tetragonal CuZr₂ / revTPSS / V/N: 19 Å³/atom [expt.: volume 19.33 Å³/atom (diffraction)]
1T-hafnium diselenide (space group P-3m1, no. 164) / LDA / V/N: 23 Å³/atom
A15 Mo3Os (space group Pm-3n) / PBE / V/N: 15 Å³/atom [expt.: volume 15.33 Å³/atom (diffraction)]
ordered Ta₀.₅Nb₀.₅P (space group P-6m2, no. 187), under 16 GPa pressure / r2SCAN / V/N: 15 Å³/atom
BaFe₂P₂ (space group I4/mmm, no. 139) / RPBE / V/N: 18 Å³/atom [expt.: volume 18.35 Å³/atom (diffraction)]
Li5V8O16 (space group P-1) / PBE+U / V/N: 10 Å³/atom
LiAg₂VO₄ (space group Pmn2₁, no. 31) / PBE+U / V/N: 14 Å³/atom
SnPb₅Si₂ (space group P3m1, no. 156), under 3 GPa pressure / PET-MAD-S 1.6 (machine-learned potential) / V/N: 33 Å³/atom
cobalt monophosphide (space group Fm-3m, no. 225) / r2SCAN / V/N: 12 Å³/atom [expt.: CoP (Pnma): volume 11.66 Å³/atom (diffraction)]
Ge₄SnSiN₈ (space group R3m, no. 160), -1% (0001) biaxial strain / r2SCAN / V/N: 10 Å³/atom
ordered HfS₀.₅Se₁.₅ (space group C2, no. 5) / PBEsol / V/N: 30 Å³/atom
Rb₃ScCl₆ (space group Fm-3m, no. 225) / PET-OMat-S (machine-learned potential) / V/N: 35 Å³/atom [expt.: volume 30.52 Å³/atom (293 K, diffraction)]
cesium sodium indium chloride (space group P4/mmm, no. 123), under 8 GPa pressure / r2SCAN / V/N: 24 Å³/atom
B2 RuAl (space group Pm-3m), +1% biaxial strain in the (111) plane / PET-MAD-S 1.6 (machine-learned potential) / V/N: 13 Å³/atom [expt.: unstrained RuAl (Pm-3m): volume 13.39 Å³/atom (diffraction)]
BaCaRu₂O₆ (space group I-42m, no. 121) / LDA / V/N: 12 Å³/atom
PtAgCu₄ (space group Pm, no. 6), -0.5% (001) biaxial strain / PBEsol / V/N: 13 Å³/atom
TaVN₂ (space group P-6m2, no. 187), P-6m2 site ordering, fraction of unlike pairs = 33% / optB88-vdW / V/N: 11 Å³/atom
TaAl2 (space group P6222) / PET-OMat-S (machine-learned potential) / V/N: 17 Å³/atom
BiGaO₃ (space group R3c, no. 161) / PBEsol / V/N: 12 Å³/atom
wurtzite silicon carbide, +1% (11-20) biaxial strain / GFN1-xTB (tight binding) / V/N: 11 Å³/atom [expt.: unstrained SiC (P63mc): volume 10.34 Å³/atom (diffraction)]
L12 TaCo₃, under 3 GPa pressure / EAM (force field) / V/N: 12 Å³/atom [expt.: TaCo3 (Pm-3m) at ambient pressure: volume 12.36 Å³/atom (diffraction)]
Pt₂RhCu₉ (space group P4/mmm, no. 123) / MACE-MPA-0 (machine-learned potential) / V/N: 13 Å³/atom
MgSnGe2N4 (space group Cm), at 5 GPa / PBEsol / V/N: 13 Å³/atom
ZrSi₂O₆ (space group C222, no. 21) / MACE-MPA-0+D3(BJ) (machine-learned potential) / V/N: 17 Å³/atom